Simulation summary

With DFT-HSE06, we obtain for Br substituting for Se (site 1 of 2) in Pd3NiSe6 [R3] (1 in 24) a substitutional energy of 0.24 eV. Calculations on neutral antisite Ga on the Fe sublattice in tetragonal Fe2NiGa [P4/mmm, tetragonal] (32-atom host supercell) with DFT-PBEsol yield an electronic density of states near the Fermi level (within about 0.4 eV) of 0.747 states/eV per atom, a spin polarization P close to the Fermi level of -43.82 %, a net spin magnetisation per cell of 35 μ_B and a highest spin magnetic moment among all atomic sites of 2.365 μ_B. Calculations on alpha-tungsten monocarbide with DFT-r2SCAN yield a volume of 10.5 Å³ per atom. In experiments on it, the volume is 10.38 Å³/atom (diffraction). With DFT-r2SCAN, we obtain for WMo2Cr [P4/mmm] a lattice parameter a of 3.091 Å and a unit-cell edge length c of 6.169 Å. Calculations on WMoS3Te [R3m] with r2SCAN+D3(BJ) yield a lattice parameter a of 3.252 Å and a unit-cell edge length c of 38.38 Å. With r2SCAN+D3(BJ), we obtain for an ultrathin sheet of monoclinic Sn2S2SeTe [Pm, monoclinic] (2-layer stack) a cleaving energy of 0.32 J/m2. Calculations on the (001) face of orthorhombic Zr6N2O [Pnnm, orthorhombic] (film thickness 4.9 Å) with HISS yield a work function Φ of 3.18 eV. Calculations on hexagonal MoPt3Ni3 [P6_3/m, hexagonal] with HSE12s yield an electronic density of states near the Fermi level (within about 0.4 eV) of 0.541 states/eV per atom. Calculations on a neutral Ti vacancy (6-fold site) in Ti5Pt3 [P-4m2] (32-atom cell) with DFT-r2SCAN yield a maximum host-atom displacement Δr_max of 0.099 Å. With TM, we obtain for the (11-20) face of hexagonal CaLaPd4Ga2 [P-6m2, hexagonal] (film thickness 4.4 Å) an electronic density of states near the Fermi level (within about 0.2 eV) of 0.592 states/eV per atom. With DFT-HSE06, we obtain for YNi2Al3 [P6/mmm] an electronic density of states near the Fermi level (within about 0.4 eV) of 0.350 states/eV per atom. Calculations on S substituting for F in rhombohedral SrPdF6 [R-3, rhombohedral] (1/24 substitution) with SevenNet-l3i5 (machine-learned potential) yield a substitutional energy of 2.95 eV. Calculations on In substituting for Au (4-fold site) in tetragonal Sr2Au3Al4Sb [P-4m2, tetragonal] (1/12 substitution) with PET-MAD-S 1.6 (machine-learned potential) yield a substitutional energy of 0.51 eV. With DFT-PBEsol, we obtain for Au substituting for Rh in cubic HfRh2Zn [Fm-3m, cubic] (1/16 substitution) an electronic density of states near the Fermi level (within about 0.4 eV) of 0.418 states/eV per atom. With rVV10, we obtain for rhombohedral Ta3CSe3 [R-3, rhombohedral] an incompressibility of 64 GPa. Calculations on the (100) face of tetragonal Ti4Mo [I4/m, tetragonal] (film thickness 7.2 Å) with DFT-PBEsol yield an electronic density of states near the Fermi level (within about 0.2 eV) of 1.437 states/eV per atom.